Calculated properties

According to DFT-r2SCAN, Ag2Zn2TeO6 (space group #12) (remark: doubtful) has a static relative permittivity of 8.5.
At the MACE-MPA-0 (machine-learned potential) level, CuZn2Al6 (space group #189) shows a formation energy from the elements of 0.00 eV per atom.
At the DFT-PBEsol level, ZnHgSn2O6 (space group #146) shows a volume of 12.0 A^3/atom.
At the HISS level, Sr2ZnCd3Sn2Si2 (space group #5) shows a DOS near EF (about ±0.2 eV) of 0.176 states/eV per atom.
According to DFT-r2SCAN, ordered AlAs0.8Sb0.2 (space group #44) has a volume of 24.1 A^3/atom.
At the DFT (LDA) level, RbMgAgTe2 (space group #119) shows a lowest zone-centre optic mode frequency (negative when imaginary) of 48.37 cm^-1.
According to r2SCAN+SOC, BaCuGaGe2 (space group #119) has a volume of 21.1 A^3/atom.
At the EAM (force field) level, NiPt5Fe2 (space group I4/mmm) (-1.2% biaxial strain in the (001) plane) (remark: without LO-TO splitting) shows a top zone-centre optical mode of 221 cm^-1.
According to DFT (LDA), CsCuSe (space group Cmcm) (-2.4% uniaxial strain along [100]) has a calculated smallest valence-to-conduction band gap at the same k-point of 1.690 eV.
At the DFT-PBEsol level, Ba3Ca2Bi2O2 (space group P-4m2) (on the lattice of Sr3Ca2Bi2O2) shows a lowest zone-centre optic mode frequency (negative when imaginary) of -148.4 cm^-1.
According to DFT-PBEsol, antiperovskite Mn3InN (space group #221) has a volume of 11.2 A^3/atom.
At the DFT-PBEsol level, Sc2NiGa (space group #123) shows a volume of 16.7 A^3/atom.
According to PET-MAD-S 1.6 (machine-learned potential), In2GaAlSb4 (space group #121) has a Voigt–Reuss–Hill shear modulus of 23.18 GPa, a modulus of elasticity (Hill average) of 59.36 GPa, a stiffness matrix element C11 of 65.71 GPa, a stiffness matrix element C12 of 34.65 GPa, a stiffness matrix element C13 of 34.74 GPa and a stiffness matrix element C33 of 65.46 GPa.
According to DFT-r2SCAN, NaAg3ZrSe4 (space group #215) (-2% biaxial strain in the (111) plane) has a lowest zone-centre optic mode frequency (negative when imaginary) of 32.46 cm^-1, a one-third of the trace of the high-frequency dielectric tensor of 5.292 and a n∞ (orientational average) of 2.300.
At the DFT-r2SCAN level, Na2LiS3 (space group #8) shows a volume of 22.1 A^3/atom.
According to CHGNet 0.3.0 (machine-learned potential), SnSe (space group I4/m) (remark: doubtful: it relaxed to a cell whose proportions differ from the given one's by over 8%) has a volume of 33.5 A^3/atom. Experimentally, SnSe (Fm-3m) has a volume of 27.27 Å³/atom (diffraction).
According to DFT-HSE06, YIn4N5 (space group #119) has a calculated smallest valence-to-conduction band gap at the same k-point of 1.141 eV.
According to DFT-HSE06, RhSn2 (space group #140) has a Γ-point frequency of the computational cell's topmost phonon branch of 237.9 cm^-1.
At the DFT-HSE06 level, SrMg2O3 (space group #71) (on the lattice of BaMg2O3) shows a calculated smallest valence-to-conduction band gap at the same k-point of 4.506 eV.
According to PET-MAD-S 1.6 (machine-learned potential), Ag2ZnI4 (silver tetraiodozincate) (space group #111) has a formation energy from the elements of -0.61 eV per atom.
At the PET-OMAD-S (machine-learned potential) level, KNa2Au3C6 (space group C2/m) shows a vt (polycrystal) of 2.033 km/s and an elastic-constant Debye temperature TD of 249.3 K.
According to DFT-PBEsol, Ga2GeTe (space group I-42d) (+1% biaxial strain in the (001) plane) has a lowest zone-centre optic mode frequency (negative when imaginary) of 54.51 cm^-1.
At the DFT-PBEsol level, InGa3Al2P6 (space group P3m1) shows a lowest zone-centre optic mode frequency (negative when imaginary) of 43.44 cm^-1.
At the PET-OMAD-S (machine-learned potential) level, ScGaAl2N4 (space group #8) shows a bulk modulus K of 175 GPa.